DFT results

Formula	Symmetry	Case	Functional	Remark	Result	observed
Sr2ZnO3	Pnma	-	r²SCAN	-	max. polar LO freq. 550 1/cm	-
Co$_{2}$V$_{2}$O$_{5}$(SeO$_{3}$)$_{2}$	P2$_{1}$/m	-	r2SCAN+U and HSE06	-	max. polar LO freq. 986 1/cm	-
Cu$_{3}$NbSe$_{2}$S$_{2}$	Cmm2	-	r²SCAN	-	√⟨u²⟩ per Cartesian component for Cu at 298 K 0.120 Å; √⟨u²⟩ per Cartesian component for Nb at 298 K 0.078 Å; √⟨u²⟩ per Cartesian component for Se at 298 K 0.099 Å; √⟨u²⟩ per Cartesian component for S at 298 K 0.099 Å	-
RbMnZrF7	Cmcm	-	r2SCAN+U and HSE06	has imaginary modes	high-frequency dielectric constant 2.20; ε$_{ion}$ 6.14; refractive index (RI) 1.48; birefringence δ 0.011; below-bandgap Fresnel reflectance 0.038; α$_{e}$ 10.4 Å³ per formula unit	-
MgAl$_{2}$TeO$_{6}$	C2/c	-	r²SCAN	without LO-TO splitting	highest Γ-point phonon frequency 884 1/cm	-
Ba$_{2}$Pd(AsO$_{4}$)$_{2}$	C2/m	-	r²SCAN	-	c$_{V}$(298 K) 0.376 kJ/(kg K)	-
La(CN$_{2}$)Cl	P2$_{1}$/m	-	r²SCAN	-	√⟨u²⟩ per Cartesian component for La at 298 K 0.081 Å; √⟨u²⟩ per Cartesian component for C at 298 K 0.085 Å; √⟨u²⟩ per Cartesian component for N at 298 K 0.095 Å; √⟨u²⟩ per Cartesian component for Cl at 298 K 0.101 Å	-
TiNbSbO$_{6}$	P-1	mobile holes (h⁺)	HSE06 with spin–orbit coupling	-	thermopower at room temperature for a doping level of 1e+18 cm⁻³ 574 μV/K; thermopower at room temperature for a doping level of 1e+19 cm⁻³ 376 μV/K; thermopower at room temperature for a doping level of 1e+20 cm⁻³ 186 μV/K; thermopower at room temperature for a doping level of 1e+21 cm⁻³ 48 μV/K	-
Cs2NaInCl6	Fm-3m	-	r2SCAN+rVV10	-	√⟨u²⟩ per Cartesian component for Cs at 0 K 0.051 Å; √⟨u²⟩ per Cartesian component for Na at 0 K 0.069 Å; √⟨u²⟩ per Cartesian component for In at 0 K 0.040 Å; √⟨u²⟩ per Cartesian component for Cl at 0 K 0.067 Å	-
potassium iron sulfide (KFeS$_{2}$)	C2/c	-	r²SCAN	-	volume per atom 25.0 A^3/atom	volume = 24.80 Å³/atom (diffraction)
rubidium thulium oxide (RbTmO$_{2}$)	R-3m	-	r²SCAN	-	mean on-site interatomic force constant (IFC) for Rb 58 N/m; mean on-site interatomic force constant (IFC) for Tm 238 N/m; mean on-site interatomic force constant (IFC) for O 136 N/m	-
SrHfGeO5	C2/c	-	HSE	-	high-frequency dielectric constant 3.34; refractive index (RI) 1.83; birefringence δ 0.058; below-bandgap Fresnel reflectance 0.086; α$_{e}$ 11.7 Å³ per formula unit	-
niobium germanide (Nb$_{5}$Ge)	Cmmm	-	r²SCAN	-	λ 0.56; partial λ of the lowest three phonon branches relative to λ$_{tot}$ 32 %; T$_{c}$ 2.1 K; anisotropic superconducting transition temperature 2.1 K; McMillan superconducting critical temperature 2.4 K; Allen-Dynes superconducting critical temperature 2.4 K	-
Ca2Al2SiO7	P21	-	r²SCAN	signs depend on the cell's orientation	piezoelectric polarisation per unit strain, e$_{34}$ 0.15 C m⁻²; piezoelectric polarisation per unit strain, e$_{36}$ 0.40 C m⁻²	-
lanthanum rhodium iridium oxide (LaRhIrO$_{6}$)	P-31c	-	r²SCAN	-	√⟨u²⟩ per Cartesian component for La at 298 K 0.087 Å; √⟨u²⟩ per Cartesian component for Rh at 298 K 0.071 Å; √⟨u²⟩ per Cartesian component for Ir at 298 K 0.070 Å; √⟨u²⟩ per Cartesian component for O at 298 K 0.096 Å	-
manganese aluminum iridium oxide (MnAlIrO$_{6}$)	P-31c	-	r2SCAN+U	-	mean on-site interatomic force constant (IFC) for Mn 268 N/m; mean on-site interatomic force constant (IFC) for Al 279 N/m; mean on-site interatomic force constant (IFC) for Ir 697 N/m; mean on-site interatomic force constant (IFC) for O 232 N/m	-
Na5Dy4Si4O16F	I-4	-	r²SCAN	-	r.m.s. amplitude of thermal vibration of Na along the c-axis at T = 298 K 0.157 Å; 298 K rms displacement ⟨u_⊥c²⟩^(1/2) of sodium atoms 0.106 Å; r.m.s. amplitude of thermal vibration of Dy along the c-axis at T = 298 K 0.069 Å; 298 K rms displacement ⟨u_⊥c²⟩^(1/2) of dysprosium atoms 0.064 Å; r.m.s. amplitude of thermal vibration of Si along the c-axis at T = 298 K 0.061 Å; 298 K rms displacement ⟨u_⊥c²⟩^(1/2) of silicon atoms 0.067 Å	-
Mn$_{2}$CoSn$_{3}$ intermetallic	Cmmm	-	GGA-PBEsol	-	electron-phonon coupling strength in the minority spin channel 0.48; electron–phonon transport coupling constant λ$_{tr}$ for minority-spin carriers 0.50	-
BaPdO3	P63mc	-	r2SCAN with spin–orbit coupling	-	number density of carriers of each sign without doping at 900 K 1.2e+16 per cm³	-
Pb2AuI7	P-1	-	r2SCAN+rVV10	-	shortest Au–I distance 2.66 Å; shortest Pb–I distance 3.14 Å	-
samarium aluminum germanide (SmAlGe)	I4$_{1}$md	-	r2SCAN with spin–orbit coupling	The undoped crystal's own electrons and holes change the coefficient by 10 μV/K or more up to 10²⁰ per cm³ at 300 K, up to 10²⁰ at 600 K and up to 10²¹ at 900 K, and the second set's often at heavier doping and lower temperature too. Those values, of which some even have their sign reversed, hang on the overlap, and on giving electrons and holes the same relaxation time. r2SCAN can close a real gap. In the DFT code and without spin-orbit coupling, HSE06 gives these bands no gap	intrinsic electrical conductivity in the a direction divided by the relaxation time at room temperature 30 ×10¹⁸ per Ω m s; intrinsic electrical conductivity in the a direction divided by the relaxation time at 600 K 44 ×10¹⁸ per Ω m s; intrinsic electrical conductivity in the a direction divided by the relaxation time at 900 K 64 ×10¹⁸ per Ω m s; σ$_{cc}$/τ at zero doping and T = 300 K 14 ×10¹⁸ per Ω m s; σ$_{cc}$/τ at zero doping and T = 600 K 23 ×10¹⁸ per Ω m s; σ$_{cc}$/τ at zero doping and T = 900 K 38 ×10¹⁸ per Ω m s	-
olivine MgNiSiO$_{4}$	-	at 300 K	r2SCAN+U	-	median phonon MFP for thermal transport 42 nm; median group speed of heat-conducting phonon modes 4.2 km s⁻¹; τ$_{median}$ of heat-conducting phonons 9.1 ps	-
NiAs-type RhTe	-	-	r²SCAN	-	average phonon frequency of the Rh atoms 116 1/cm; average phonon frequency of the Te atoms 126 1/cm	-
bismuth oxide (Bi$_{3}$O$_{5}$)	P-1	electron carriers	r2SCAN with spin–orbit coupling	-	maximum PF/τ at room temperature 19 ×10¹⁰ W/(m K² s); maximum PF/τ at 600 K 32 ×10¹⁰ W/(m K² s); maximum PF/τ at 900 K 38 ×10¹⁰ W/(m K² s)	-